B3LYP run on Cs2AuCuTe2 in C2/m, on the lattice of Rb2AuCuTe2 finished: calculated lowest direct bandgap = 2.775 eV
vdW-DF2 run on Zr4Pd4In2BiSb in I-4, #82, biaxial ε_∥ = +1.5%, (001) plane finished: calculated lowest direct bandgap = 0.397 eV
HSEsol+SOC run on C6H5I2N in P212121, +1% biaxial strain in the (010) plane finished: calculated lowest direct bandgap = 3.744 eV
HSE06 hybrid DFT run on Li2SnF6 in P-31m, on the lattice of Li2PbF6 finished: calculated lowest direct bandgap = 7.490 eV
HSE06 hybrid DFT run on Ga2BN3 in Imm2, #44, under an applied pressure of 7.5 GPa finished: calculated lowest direct bandgap = 4.320 eV, direction-averaged hole mass m_h (harmonic mean) = 0.505 m0
DD-r2SCANH run on LaTaO4 in I41/amd finished: calculated lowest direct bandgap = 7.301 eV
rSCAN run on Sr2Sn2SeS3 in I4/mmm, #139 (remark: doubtful: the gap is so narrow that the bands may be crossed or inverted) finished: calculated lowest direct bandgap = 0.141 eV
DD-r2SCANH run on CsHTe in P2_1/m, #11 finished: calculated lowest direct bandgap = 4.479 eV
evGW@r2SCAN run on Rb2KAg3Sb2 in R-3m, #166, biaxial ε_∥ = -1%, (10-10) plane finished: calculated lowest direct bandgap = 2.101 eV
DD-RSH-CAM run on Y3Sc3In2N8 in P2/m, #10 finished: calculated lowest direct bandgap = 1.946 eV
HSE06+D3 run on β-InSe in P63/mmc, +2.4% shear strain between [1-100] and [11-20] finished: calculated lowest direct bandgap = 1.266 eV, strain energy = 1.293 meV/atom, shear stress τ = 0.566 GPa; vs lab value: InSe (P63/mmc): band gap 1.34 eV (as the energy of the lowest free exciton, at 17 K, by optical absorption, on a single crystal)
LAK run on PbGe2SSe2 in Imm2, #44 finished: calculated lowest direct bandgap = 1.092 eV